DFT results

In experiments on AgBr (Fm-3m), a = 5.78 Å (cubic) and the density is 6.47 g/cm³ (single crystal, 293 K). When rock-salt AgBr (Fm-3m) is calculated with DFT (PBEsol), the lattice parameter a is 5.682 Å, the ρ is 6.798 g/cc and the mean NN distance is 2.841 Å.
As measured, unstrained LiBeP (P4/nmm) has a volume of 13.15 Å³/atom (diffraction). We ran DFT (PBEsol) on tetragonal LiBeP (P4/nmm) (+1.5% biaxial strain in the (001) plane) and found that its V/N is 13 Å³/atom.
We ran PET-OMat-S (machine-learned potential) on a two-dimensional crystal of iron(II) chromate (-1.5% uniaxial strain in its plane, at right angles to a shortest lattice vector) and found that its energy relative to the unstrained structure is 1.410 meV/atom and its in-plane uniaxial stress (+ tensile, − compressive) is -1.181 N/m.
We ran MACE-MPA-0+D3(BJ) (machine-learned potential) on rhombohedral Be3Cd2Zn2Te7 (R3m) and found that its formation enthalpy is -0.3 eV/atom.
We ran PET-OMAD-S (machine-learned potential) on trigonal MgZnO2 (P3m1) and found that its V/N is 12 Å³/atom.
We ran PBE+D3(BJ) on trigonal Ta4MoS8 (P-3m1) (+0.75% uniaxial strain along [0001]) and found that its lattice parameter a is 3.279 Å, its c-axis lattice parameter is 24.19 Å, its ρ is 7.938 g/cc, its mean NN distance is 2.463 Å, its shortest Ta–neighbor distance in the first coordination shell is 2.458 Å and its distance from tantalum to the furthest atom in its first coordination sphere is 2.476 Å.
We ran DFT-LDA on hexagonal MnFeGe (P6_3/mmc) (+0.5% biaxial strain in the (0001) plane) and found that its magnetic moment is 0.8 μB per atom.
We ran PBE+D3(BJ) on tetragonal PbSiS4 (P-4m2) (remark: doubtful) and found that its reciprocal of the direction-averaged inverse hole effective mass is 1.179 m0.
We ran DFT (PBEsol) on MoAs (I41md) and found that its formation enthalpy is -0.3 eV/atom.
We ran PET-MAD-S 1.6 (machine-learned potential) on trigonal Ga3InSb4 (P3m1) and found that its lowest optical phonon frequency at Γ (imaginary shown as negative) is 33.80 cm⁻¹.
We ran DFT (PBE) on monoclinic SiSn (C2/c) (+0.5% biaxial strain in the (001) plane) and found that its lattice parameter a is 8.623 Å, its b-axis lattice constant is 8.619 Å, its c-axis lattice parameter is 7.282 Å, its ρ is 4.419 g/cc, its mean NN distance is 2.510 Å and its shortest Si–neighbor distance in the first coordination shell is 2.388 Å.
When BaSeTe (Cc) is calculated with GLLB-SC (remark: doubtful), the reciprocal of the direction-averaged inverse hole effective mass is 1.205 m0.
We ran DFT (PBEsol) on cubic TiMoCo4 (F-43m) and found that its lattice parameter a is 6.550 Å, its ρ is 8.973 g/cc and its mean NN distance is 2.443 Å.
When trigonal Hf2ZrO6 (P-3m1) (at 5 GPa) is calculated with optB88-vdW, the theoretical band-gap energy is 3.6 eV.
When tetragonal ThAu2Al2 (P4/nmm) (+1.5% biaxial strain in the (110) plane) is calculated with PET-OMat-S (machine-learned potential), the energy relative to the unstrained structure is 4.777 meV/atom and the half-trace of the in-plane stress tensor (compression negative) is 2.493 GPa.
When orthorhombic Sr2ZrTiO6 (Pmm2) is calculated with LDA+U, the theoretical direct band gap is 2.747 eV.
We ran PBEsol+D3 on a two-dimensional crystal of antimony sulfide (+1% biaxial strain in its plane) and found that its energy relative to the unstrained structure is 1.663 meV/atom and its avg. in-plane σ2D (tension > 0) is 1.002 N/m.
We ran PBE+U on monoclinic LiMn3O4 (C2/m) and found that its maximum site-projected spin moment is 4.560 Bohr magnetons.
Experimentally, unstrained Li3N (hexagonal alpha-Li3N, P6/mmm) has a band gap of 2.18 eV (single crystal, optical measurement). When alpha-lithium nitride (+3% biaxial strain in the (10-10) plane, other dimensions held) is calculated with PBE0, the theoretical band-gap energy is 2.5 eV.
We ran PBE+U on monoclinic K2VTa6O18 (C2/m) and found that its lattice parameter a is 13.15 Å, its b-axis lattice constant is 7.606 Å, its c-axis lattice parameter is 8.293 Å and its conventional unit cell angle β is 90.70 °.
We ran PBE+D3(BJ) on monoclinic AuGaBr4 (C2/m) (remark: without LO-TO splitting) and found that its top zone-centre optical mode is 316 cm⁻¹.
When CdI2-type hafnium disulphide (-1.5% biaxial strain in the (0001) plane) is calculated with GW (G0W0 from LDA), the theoretical direct band gap is 2.665 eV.
When orthorhombic NbMoN2 (Pmm2) is calculated with revTPSS, the mean density of states in a window of roughly ±0.2 eV centred on EF is 0.402 states/eV per atom.
We ran revTPSS on LiTiSe2 (P-3m1) (on the lattice of LiTiS2) and found that its mean density of states in a window of roughly ±0.2 eV centred on EF is 0.441 states/eV per atom and its mean carrier speed at the Fermi energy is 4.431 10⁵ m/s.